Computed values

Crystal  Symmetry  Case  expt.  Theory  Remark  Highest optical phonon frequency at Γ [cm^-1]
AgInLaSr  F-43m  -  -  LDA  without LO-TO splitting  127
AsNbZr  I4/mmm  biaxially strained by +0.8% in the (001) plane  -  HISS  without LO-TO splitting  293
LaSe2Tl  P63/mmc  -  -  PET-OMAD-S (machine-learned potential)  without LO-TO splitting  158
Au3W  Pmmm  -  -  PET-OMAD-S (machine-learned potential)  without LO-TO splitting  168
Cd3O4Zn  Pm  -  -  r²SCAN  without LO-TO splitting  511
Ir7Mo  Fm-3m  -  -  GFN1-xTB (tight binding)  without LO-TO splitting  134
H2HgNCl  Pmma  -1% uniaxial strain along [010]  -  r²SCAN+D3(BJ)  without LO-TO splitting  3369
InAl2BSb4  Amm2  -  -  r²SCAN  without LO-TO splitting  469
WRu4Al3  Pmmm  -  -  SevenNet-0 (machine-learned potential)  without LO-TO splitting  332
Cu2SnTe3  Imm2  biaxially strained by -1.6% in the (001) plane  -  PET-MAD-S 1.6 (machine-learned potential)  without LO-TO splitting  190
SrMgBr2  R-3m  -  -  HSE06  without LO-TO splitting  162
Ge9Si  I-4m2  +0.8% uniaxial deformation along [110]  -  r²SCAN  without LO-TO splitting  396
C4CaN4S4Sr  C2  -  -  HSE06  without LO-TO splitting  2141
Pd2Ta3  I4/mmm  biaxially strained by -1% in the (001) plane  -  r²SCAN  without LO-TO splitting  189
CaCu4In  F-43m  -  -  HSE06  without LO-TO splitting  233
AuCu2Rh  P4/mmm  -  -  HISS  doubtful: it relaxed to a cell whose proportions differ from the given one's by over 8%; without LO-TO splitting  231
Cu2PtTi  P4/mmm  -  -  SevenNet-l3i5 (machine-learned potential)  without LO-TO splitting  160
Hg3STe2  Cmc21  -  -  Stillinger-Weber (force field)  without LO-TO splitting  335
Ag2GaY2  Cmmm  keeping the Y2Cu2Ga lattice  -  r²SCAN  without LO-TO splitting  231
SrIrRhS6  P312  -  -  HSE06  without LO-TO splitting  359
Hg4Se3S  Amm2  -3% uniaxial strain along [010]  -  MACE-MPA-0 (machine-learned potential)  without LO-TO splitting  214
Hf2PtSe3Te3  Cm  -  -  rVV10  without LO-TO splitting  202
1T-PdSe2  -  sheared by +2.25% between the [0001] and [1-100] axes  unstrained PdSe2 (orthorhombic puckered pentagonal layered, Pbca): highest zone-centre phonon = 271.5 cm⁻¹ (300 K, Raman)  HISS  without LO-TO splitting  265
Ba2CsO5Ta  Immm  keeping the RbBa2TaO5 lattice  -  PBEsol  without LO-TO splitting  674
Cd6S3SeTe2  C2  sheared by +1.2% between the [100] and [010] axes  -  PET-OMAD-S+D3(BJ) (machine-learned potential)  without LO-TO splitting  284
CdLiRbTe2  I-4m2  -  -  PET-OMAD-S (machine-learned potential)  without LO-TO splitting  280
AlGa2InSe3Te  Cm  (100)-plane biaxial strain: +1.6%, cell clamped out of plane  -  PET-MAD-S 1.6+D3(BJ) (machine-learned potential)  without LO-TO splitting  371
Ca2O5Zn3  R-3m  -  -  PBEsol  without LO-TO splitting  563
FMgSe  C2/m  -  -  PBEsol  without LO-TO splitting  423
AlLi2O4Y  I-42m  -  -  PET-OMAD-S (machine-learned potential)  without LO-TO splitting  698
InMo2O8Rb  P-3m1  -  -  HSE06  without LO-TO splitting  1011
Fr2Mn2BrCl5  Amm2  +0.8% uniaxial strain along [100]  -  r²SCAN  not the ground state; without LO-TO splitting  267